Computed values

PET-OMAD-S (machine-learned potential) gives CrB-type BaPb a volume of 40.2 Å^3/atom.

r2SCAN meta-GGA gives GaAlN2 (No. 156) ((11-20) plane strained biaxially by +1%) a volume of 11.1 Å^3/atom.

GGA-PBEsol predicts that body-centered cubic barium metal (at a pressure of 4.5 GPa) has a volume of 41.9 Å^3/atom. Experimentally, Ba (Im-3m) at ambient pressure has a volume of 63.44 Å³/atom (300 K, diffraction).

GGA-PBEsol predicts that Pt7Li (Fm-3m) has a volume of 14.6 Å^3/atom. In the lab, Pt7Li (Fm-3m) shows a volume of 14.41 Å³/atom (diffraction).

GGA-PBEsol gives rocksalt scandium mononitride ((001) plane strained biaxially by -1.2%) a volume of 10.9 Å^3/atom. Experiment gives unstrained ScN (Fm-3m) a volume of 10.94 Å³/atom (diffraction).

SCC-DFTB (tight binding) predicts that 2H-elemental silicon (at a pressure of 2 GPa) has a volume of 20.0 Å^3/atom. In the lab, Si (Fd-3m) at ambient pressure shows a volume of 20.02 Å³/atom (diffraction).

GGA-PBEsol gives TiSiC2 (P-4m2) a volume of 11.6 Å^3/atom.

DFT-LDA gives MgCu2-type SrAl2 (Fd-3m) a volume of 22.1 Å^3/atom.

AM05 gives InGaP2 (No. 166) a volume of 18.3 Å^3/atom.

GGA-PBEsol gives cubic YSn3 a volume of 25.1 Å^3/atom.

GGA-PBEsol gives BeMoO4 (beryllium molybdate) (No. 216) a volume of 19.7 Å^3/atom.

optB88-vdW predicts that AgSn3 (No. 187) has a volume of 26.1 Å^3/atom.

PBE+D3(BJ) predicts that antifluorite dilithium selenide ((111) plane strained biaxially by +1%) has a volume of 17.0 Å^3/atom. As measured, unstrained Li2Se (Fm-3m) has a volume of 18.05 Å³/atom (diffraction).

GGA-PBEsol gives rocksalt caesium fluoride (at a pressure of 6 GPa) a volume of 22.7 Å^3/atom. When CsF (Fm-3m) at ambient pressure is measured, the volume is 27.11 Å³/atom (diffraction).

PET-MAD-S 1.6 (machine-learned potential) gives beta-Sn (I41/amd) (at 6 GPa) a volume of 25.0 Å^3/atom. As measured, Sn (I41/amd) at ambient pressure has a volume of 27.06 Å³/atom (298 K, diffraction).

r2SCAN meta-GGA predicts that L12 scandium trialuminide has a volume of 17.1 Å^3/atom.